Simulation summary

1. CrTiWN3 (chromium titanium tungsten nitride) [P3m1], point defect Va_W^{0}, 24-atom cell, μi = μi(pure element): vdW-DF2 (remark: doubtful: it includes the strain energy of another functional's geometry) defect formation energy 0.34 eV
2. intermetallic Ti5Co6Zn [Immm]: DFT (PBEsol) net magnetization 0.27 Bohr magnetons per atom
3. InBiO2 (indium bismuth oxide) [R-3m]: SevenNet-0 (machine-learned potential) volume per atom 17.5 Å³ per atom
4. K3H2GeNO3 [P-1], point defect Si_Ge, on 1 of 4 sublattice sites: DD-RSH-CAM calculated max. energy gap near EF 7.250 eV, calculated E_gap (HOMO-LUMO) 7.250 eV
5. Hf3Co2Zn3 [P-62m], (10-10) surface, 17.4 Å film: DFT (PBEsol) surface energy per unit area 2.43 J/m2
6. AlSb (aluminum antimonide) [Cm], (010) surface, thickness t = 8.0 Å: r2SCAN meta-GGA calculated VBM–CBM gap 0.00 eV [observed: bulk AlSb (F-43m): band gap 1.68 eV (27 K)]
7. Cu2CdSnS2Se2 [Fmm2], point defect As_Se, on 1 of 8 sublattice sites: r2SCAN meta-GGA calculated E_gap (HOMO-LUMO) 0.000 eV
8. intermetallic Nb4Mo5 [P-3m1]: DFT (PBEsol) D(E) averaged from about 0.4 eV below to about 0.4 eV above EF 0.555 states/eV per atom
9. intermetallic MnNi3Zn2 [P-3m1], point defect Al_Ni (next to 1 Mn and 7 Zn), on 1 of 18 sublattice sites: DFT (PBEsol) (remark: doubtful) cell spin magnetic moment 25.15 μ_B
10. intermetallic Mg2Sc2Au3Zn [P-4m2], point defect Va_Au^{0} (site 3 of 3), supercell of 32 atoms: WC D(E) averaged from about 0.4 eV below to about 0.4 eV above EF 0.546 states/eV per atom
11. ZrSnSSe3 [Pm], isolated sheet, 1 ML: DFT-LDA me* 0.55 mₑ
12. RuAl2 [Fddd], (001) surface, 4.4 Å film: optB86b-vdW work function Φ 4.67 eV
13. Sn, (110) film, about 8 Å thick, with Si for the outermost Sn: HSE06 hybrid DFT (remark: doubtful) D(E) averaged from about 0.2 eV below to about 0.2 eV above EF 0.391 states/eV per atom
14. Cs2CaCl2I2 [I4/mmm], (100) surface, thickness t = 5.4 Å: GAM VBM depth below vacuum 5.50 eV
15. BiSbTe3, point defect Te_Bi^{0} in a sheet, 20-atom cell, μi = μi(pure element): DFT (PBEsol) defect formation energy 1.15 eV
16. intermetallic VMn2Ga [Fm-3m]: DFT (PBEsol) (remark: doubtful) volume per atom 11.8 Å³ per atom [observed: volume 14.15 Å³/atom (diffraction)]
17. Cs2HgF6 (cesium mercury fluoride) [Fm-3m]: r2SCAN meta-GGA volume per atom 20.9 Å³ per atom
18. HfTiGe (hafnium titanium germanide) [P-62m], (10-10) surface, thickness t = 6.1 Å: r2SCAN meta-GGA D(E) averaged from about 0.2 eV below to about 0.2 eV above EF 1.381 states/eV per atom
19. LaRu2Zn2C [P4/mmm], neutral Ru vacancy, 24-atom cell: MS-PBEl D(E) averaged from about 0.4 eV below to about 0.4 eV above EF 0.474 states/eV per atom
20. intermetallic LaGa2Al4 [Cmmm], (100) surface, thickness t = 8.5 Å: r2SCAN meta-GGA surface energy per unit area 0.89 J/m2
21. SrCoSeO6 [P312]: r2SCAN meta-GGA net magnetization 0.11 Bohr magnetons per atom
22. YPd2Sb (yttrium palladium antimonide) [P63/mmc], (10-10) surface, thickness t = 11.7 Å: HSE06 hybrid DFT (remark: doubtful: it includes the strain energy of another functional's geometry) surface energy per unit area 1.35 J/m2
23. HfTaCN [R-3m], (11-20) surface, thickness t = 7.9 Å: HISS calculated VBM–CBM gap 0.00 eV
24. NaBaIrH6 (sodium barium iridium hydride) [F-43m], point defect Cd_Ir, on 1 of 4 sublattice sites: r2SCAN meta-GGA cell spin magnetic moment 1 μ_B, maximum site-projected spin moment 0.067 μ_B
25. Sc2ZrS3 (scandium zirconium sulfide) [P63/mmc], point defect Mo_Zr, on 1 of 6 sublattice sites: N12 (remark: doubtful: it includes the strain energy of another functional's geometry) energy of substitution 3.24 eV
26. Hg7Se3Te4 [Cm], point defect Va_Hg^{0} (site 4 of 7), 42-atom cell, μi = μi(pure element): PET-OMat-S (machine-learned potential) defect formation energy 1.38 eV
27. Mg2SeTe [P3m1], (11-20) surface, thickness t = 6.6 Å: HSE06 hybrid DFT calculated VBM–CBM gap 3.42 eV
28. NaLiBe2As2 (sodium lithium beryllium arsenide) [P-3m1], (11-20) surface, thickness t = 7.6 Å: r2SCAN meta-GGA EA 2.92 eV
29. Cd3Zn2SSe4 [Cm], point defect Se_i^{0}, 30-atom cell, μi = μi(pure element): HSE06 hybrid DFT (remark: doubtful: it includes the strain energy of another functional's geometry) defect formation energy 1.89 eV
30. ScGeTe, (100) thin film, film thickness ~10 Å, plane indexed on the ordered lattice: DFT (PBEsol) calculated VBM–CBM gap 0.00 eV
31. intermetallic Ti2Ga [Cmcm], point defect Hf_Ti (next to 4 Ga and 8 Ti), on 1 of 24 sublattice sites: HSEsol D(E) averaged from about 0.4 eV below to about 0.4 eV above EF 0.606 states/eV per atom
32. Fe7InN2 (iron indium nitride) [Fm-3m], point defect Zn_In, on 1 of 4 sublattice sites: r2SCAN meta-GGA D(E) averaged from about 0.4 eV below to about 0.4 eV above EF 0.654 states/eV per atom, spin polarization ratio near the Fermi energy -74.74 %, maximum site-projected spin moment 3.171 μ_B